Simulation summary

Q: What does r2SCAN meta-GGA give for cubic Ti3AlCo4 [Im-3m, #229]?
A: The magnetic moment is 0.36 μB/atom.

Task: estimate the DFT (PBEsol) result for tetragonal MgMnNi4Au2N2 [I4/mmm, #139] (remark: not the ground state).
Answer: mixing energy relative to MgNi2AuN and MnNi2AuN in the P4/mmm structure -33.07 meV/atom, Poisson's ratio (Voigt–Reuss–Hill average) 0.334, polycrystalline P-wave velocity 5.237 km s⁻¹, vt (polycrystal) 2.618 km s⁻¹ and ΘD (elastic) 387.4 K

Task: estimate the HSE06 hybrid DFT result for tetragonal MnPtNi2 [P4/mmm, #123].
Answer: magnetic moment 1.55 μB/atom

Q: What does r2SCAN meta-GGA give for rhombohedral Al4C3 (+1.5% biaxial strain in the (11-20) plane)?
A: The elastic strain energy is 5.948 meV/atom and the average in-plane normal stress (+ tensile, − compressive) is 5.490 GPa.

Task: estimate the r2SCAN meta-GGA result for rhombohedral In3Ga2P3Bi2 [R3m, #160].
Answer: atomic volume 28.3 Å³ per atom

Task: estimate the r2SCAN meta-GGA result for monoclinic Ca3WO6 [C2/m, #12] (+3% uniaxial strain along [100], other dimensions held) (remark: without LO-TO splitting).
Answer: highest optical phonon frequency at Γ 807 cm^-1
As measured, unstrained Ca3WO6 (P21/c) has a highest zone-centre phonon of 810 cm⁻¹ (polycrystal, Raman).

Q: What does DFT (PBEsol) give for trigonal Rb2TeO3 [P321, #150] (+0.75% biaxial strain in the (0001) plane)?
A: The calculated lowest direct band-gap energy E_dir is 3.683 eV.

Q: What does r2SCAN meta-GGA give for FrLiHgS2 [I-4m2] (+0.75% shear strain between [110] and [001])?
A: The average nearest-neighbor distance ⟨dNN⟩ is 2.808 Å, the shortest Hg nearest-neighbour distance is 2.581 Å and the distance from mercury to the furthest atom in its first coordination sphere is 2.581 Å.